Computed values

Calculations on Cu3Au-type NbIr<sub>3</sub> with derived from r²SCAN and from the RPA on formation and cohesion (on PBE's orbitals) yield a formation-energy correction from the random phase approximation of 0.02 eV atom⁻¹.
With r2SCAN, we obtain for cubic NaTl<sub>2</sub>MoF<sub>6</sub> (Fm-3m, cubic) a ΔE<sub>f</sub> of -2.48 eV atom⁻¹.
Calculations on trigonal Lu<sub>2</sub>O<sub>2</sub>S (P-3m1, trigonal) with PBE yield a ΔE<sub>f</sub> of -3.11 eV atom⁻¹.
Calculations on cubic LiIrPbH<sub>6</sub> (F-43m, cubic) with r2SCAN yield a volume per atom of 10.8 A^3/atom.
Calculations on orthorhombic BaHfSe<sub>3</sub> (Cmcm, orthorhombic) with r²SCAN+rVV10 (remark: the crystal is unstable) yield a reaction energy for release of solid selenium of 1.87 eV per Se atom.
Calculations on hexagonal Cs<sub>3</sub>Ru<sub>2</sub>Cl<sub>9</sub> (P6<sub>3</sub>/mmc, hexagonal) with r²SCAN+rVV10 yield a density ρ of 3.95 g/cm³, an energy relative to the most stable decomposition products of -11 meV per atom and a cohesive energy (E<sub>coh</sub>) of 3.54 eV atom⁻¹.
With a learned potential, in random cells that it relaxed and DFT didn't, we obtain for tetragonal NaLi<sub>2</sub>GaP<sub>2</sub> (I-42d, tetragonal) (pair: Li Na) a MLIP ordering energy of 13 meV per atom.
Calculations on monoclinic MgFeMo<sub>2</sub>O<sub>8</sub> (C2/m, monoclinic) with r²SCAN+U yield a density ρ of 4.14 g/cm³ and an energy relative to the most stable decomposition products of 12 meV per atom.
Calculations on tetragonal Ti<sub>5</sub>SiTe<sub>2</sub> (I4/mcm, tetragonal) with r2SCAN yield a ΔE<sub>f</sub> of -0.68 eV atom⁻¹.
Calculations on trigonal SrHf(BO<sub>3</sub>)<sub>2</sub> (P-31c, trigonal) with DD-r²SCANH with spin-orbit coupling yield a computed electronic band gap of 8.75 eV.
Experiment gives SiP2 (Pa-3) a highest zone-centre phonon of 485 cm⁻¹ (Raman scattering). With r²SCAN+rVV10, harmonic, we obtain for SiP2 (Pnma) a r2SCAN-calculated lowest optical vibrational frequency at Γ (minus sign for imaginary modes) of 93 cm⁻¹, a largest vibrational wavenumber at the Brillouin-zone centre (r2SCAN, LO shift omitted) of 505 cm⁻¹, a lowest cell-doubling phonon frequency (r2SCAN, negative if imaginary) of 51 cm⁻¹, a r²SCAN minimum phonon frequency (negative if imaginary, otherwise set to 0) of 0 cm⁻¹, a r²SCAN maximum phonon frequency ω<sub>max</sub> of 506 cm⁻¹ and an average phonon frequency ⟨ω⟩ calculated with r2SCAN of 302 cm⁻¹.
With r²SCAN+rVV10, we obtain for CsCuO2 (Fd-3m) a density ρ of 5.20 g/cm³, a cohesive energy (E<sub>coh</sub>) of 3.58 eV atom⁻¹ and a total density of states (TDOS) at E<sub>F</sub> of 0.499 per eV per atom.
With r²SCAN+rVV10, we obtain for rhombohedral Sr<sub>4</sub>N<sub>2</sub>Te (R-3m, rhombohedral) a volume per atom of 28.0 A^3/atom.
With r²SCAN+U, we obtain for tetragonal Ba<sub>2</sub>CoSi<sub>2</sub>O<sub>7</sub> (P-42<sub>1</sub>m, tetragonal) a density ρ of 4.53 g/cm³ and an energy relative to the most stable decomposition products of -19 meV per atom.
Calculations on tetragonal Ba<sub>2</sub>Mn<sub>4</sub>GeP<sub>3</sub> (P4/mmm, tetragonal) with r2SCAN yield a volume per atom of 21.5 A^3/atom.
With HSE06, we obtain for CaPb2Te3 (R-3c) a computed electronic band gap of 1.07 eV.
Calculations on rhombohedral CdAl<sub>2</sub>SeS<sub>3</sub> (R-3m, rhombohedral) with r2SCAN yield a density ρ of 3.99 g/cm³, an energy relative to the most stable decomposition products of 42 meV per atom and a cohesive energy (E<sub>coh</sub>) of 3.88 eV atom⁻¹.
Calculations on BaPbTeO6 (P-6c2) with r2SCAN yield a magnetic moment per atom of 0.00 μB/atom.
With r²SCAN+rVV10, we obtain for monoclinic SrLuO(PO<sub>4</sub>) (C2/c, monoclinic) a volume per atom of 13.8 A^3/atom.
With r2SCAN, we obtain for Cr2TaO6 (P42/mnm) a largest local moment of 2.11 μB, a saturation magnetization of 0.63 T and an absolute value of the spin polarization at E<sub>F</sub> of 100 %.
With r2SCAN, we obtain for Li7N2Cl (R-3m) a ΔE<sub>f</sub> of -0.78 eV atom⁻¹.
With r2SCAN, we obtain for ZnCu$_{2}$B$_{2}$S$_{5}$ (P1, No. 1) a volume per atom of 15.1 A^3/atom.
With r2SCAN, we obtain for monoclinic Gd<sub>2</sub>Be<sub>2</sub>O<sub>5</sub> (C2/c, monoclinic) a density ρ of 7.26 g/cm³, an energy relative to the most stable decomposition products of 55 meV per atom and a cohesive energy (E<sub>coh</sub>) of 6.65 eV atom⁻¹.
With r²SCAN+rVV10, we obtain for cubic KSrTiRuO<sub>6</sub> (F-43m, cubic) a ΔE<sub>f</sub> of -2.50 eV atom⁻¹.
Calculations on monoclinic B<sub>2</sub>SeS<sub>2</sub> (Cm, monoclinic) with r²SCAN+rVV10 yield a density ρ of 2.19 g/cm³, an energy relative to the most stable decomposition products of 27 meV per atom and a cohesive energy (E<sub>coh</sub>) of 4.66 eV atom⁻¹.
Calculations on CsCaCl3 (R-3c) with HSE06 yield a computed minimum vertical gap between the valence and conduction bands of 6.87 eV.
Calculations on rhombohedral NbNBr (R-3m, rhombohedral) with r2SCAN yield a magnetic moment per atom of 0.00 μB/atom.
Calculations on V4C3 (R-3m) with PBE yield a G of 150 GPa and an E-modulus of 377 GPa.
With PBE, we obtain for hexagonal LuNi<sub>4</sub>B (P6/mmm, hexagonal) a volume per atom of 12.2 A^3/atom.
Calculations on Mn2CrO6 (P42/mnm) with r²SCAN+U yield a density ρ of 5.12 g/cm³ and an energy relative to the most stable decomposition products of 14 meV per atom.
Calculations on rhombohedral Li<sub>4</sub>CaEuPb<sub>2</sub> (R-3m, rhombohedral) with r²SCAN+rVV10 yield a volume per atom of 21.7 A^3/atom.
Calculations on hexagonal MnNi<sub>6</sub>In<sub>2</sub>Ge<sub>4</sub> (P6/mmm, hexagonal) with PBE yield a volume per atom of 14.3 A^3/atom.